Calculated properties

Formula, Space group, Case, Functional, Remark, Volume [Å³ per atom], experiment
TaNbBi2, Imm2, -, LDA, -, 22, -
cubic Cr₃InN, Pm-3m, -, LDA, -, 11, -
orthorhombic Gd₂Ru₃Sn₉, Cmcm, -, PBE+U, -, 22, -
orthorhombic Ca₂F₆Mg₂O, Pmmn, "biaxial ε∥ = +2%, (001) plane", MACE-MPA-0 (machine-learned potential), -, 13, -
cubic BaTiO3, Pm-3m, -, PET-OMat-S (machine-learned potential), -, 13, volume 12.86 Å³/atom (diffraction)
tetragonal ordered Ga₀.₇₅Al₀.₂₅As, P-4m2, -, r²SCAN, -, 23, -
monoclinic Nb₃O₈W, C2/m, -, SevenNet-0 (machine-learned potential), doubtful: it relaxed to a cell whose proportions differ from the given one's by over 8%, 12, -
elpasolite (dipotassium sodium hexafluoroaluminate), -, "biaxial ε∥ = -2%, (111) plane", PBEsol, -, 13, unstrained K2NaAlF6 (Fm-3m): volume 13.36 Å³/atom (diffraction)
orthorhombic ordered AlP₀.₇₅As₀.₂₅, Amm2, -, PW91, -, 21, -
HfWO5, Pm, +1% biaxial strain in the (100) plane, PBE, -, 14, -
cubic CoRu, Pm-3m, -, WC, -, 12, -
tetragonal BiLiPd₂, P4/mmm, "P4/mmm chemical order, 33% hetero-pairs", SevenNet-0 (machine-learned potential), -, 18, -
zinc-blende aluminum arsenide, F-43m, -, r²SCAN, -, 23, volume 22.67 Å³/atom (diffraction)
gamma′-AlPt₃, -, -, SevenNet-0 (machine-learned potential), -, 15, -
RuPt, P-6m2, at 2 GPa, PET-MAD-S 1.6 (machine-learned potential), -, 14, -
Heusler MnNi₂Si, -, -, PET-OMat-S (machine-learned potential), -, 11, -